According to r2SCAN meta-GGA, Zn2Ru2O5 (P1) has a largest atomic moment of 1.01 μB, a magnetisation of 0.03 T and a size of the spin polarisation at Fermi level of 10 %.

At the r2SCAN meta-GGA level, orthorhombic B1 Mn2 Tc1 (Cmcm, no. 63) shows a largest atomic moment of 2.74 μB, a magnetisation of 0.00 T, a size of the spin polarisation at Fermi level of 0.00 % and a lead of parallel spins over the best other order of -236 meV per magnetic atom.

At the r2SCAN meta-GGA level, Sr3YFeN4 (P21/m) shows a largest atomic moment of 1.87 μB and a lead of parallel spins over the best other order of -45 meV per magnetic atom.

At the r2SCAN+rVV10 level, orthorhombic Ag1 As1 Co1 (Pnma, no. 62) shows a largest atomic moment of 0.98 μB, a magnetisation of 0.00 T, a size of the spin polarisation at Fermi level of 0.00 % and a lead of parallel spins over the best other order of -19 meV per magnetic atom.

According to r2SCAN meta-GGA, tetragonal C2 Co2 Pr1 Th1 (P4̄m2, no. 115) (remark: 4f moments left out) has a largest atomic moment of 1.14 μB, a magnetisation of 0.00 T, a size of the spin polarisation at Fermi level of 0.00 % and a lead of parallel spins over the best other order of -85.6 meV per magnetic atom.

At the r2SCAN+rVV10 level, Mn3CoP3 (Pnma) shows a largest atomic moment of 3.41 μB, a magnetisation of 0.00 T, a size of the spin polarisation at Fermi level of 0.00 % and a lead of parallel spins over the best other order of -56 meV per magnetic atom.

According to r2SCAN meta-GGA, tetragonal Co2 Nb1 Pt1 (I4/mmm, no. 139) has a largest atomic moment of 1.85 μB, a magnetisation of 0.00 T, a size of the spin polarisation at Fermi level of 0.00 % and a lead of parallel spins over the best other order of -87 meV per magnetic atom.

According to r2SCAN meta-GGA, cubic Sc4 Si1 (Fm3̄m, no. 225) has a largest atomic moment of 1.06 μB, a magnetisation of 0.33 T and a size of the spin polarisation at Fermi level of 32 %.

At the r2SCAN+U level, monoclinic Cu2 In2 Mn1 O16 V4 (C2/m, no. 12) (remark: the magnetic order is undecided) shows a largest atomic moment of 4.13 μB, a magnetisation of 0.12 T and a lead of parallel spins over the best other order of -20 meV per magnetic atom.

According to r2SCAN+rVV10, tetragonal As1 Mn1 Rb1 (P4/nmm, no. 129) has a largest atomic moment of 4.09 μB, a magnetisation of 0.00 T and a lead of parallel spins over the best other order of -354 meV per magnetic atom. Experimentally, it has an ordered moment of 4.05 μB (powder, for Mn, 10.6 K, neutron diffraction).

According to r2SCAN+U, rhombohedral Cu1 In1 Mn1 O5 Zn2 (R3m, no. 160) has a largest atomic moment of 3.96 μB, a magnetisation of 0.00 T and a lead of parallel spins over the best other order of -117 meV per magnetic atom.

At the r2SCAN meta-GGA level, hexagonal As1 Gd1 O3 (P6₃/mmc, no. 194) shows a largest atomic moment of 6.87 μB, a magnetisation of 0.00 T and a lead of parallel spins over the best other order of -3 meV per magnetic atom.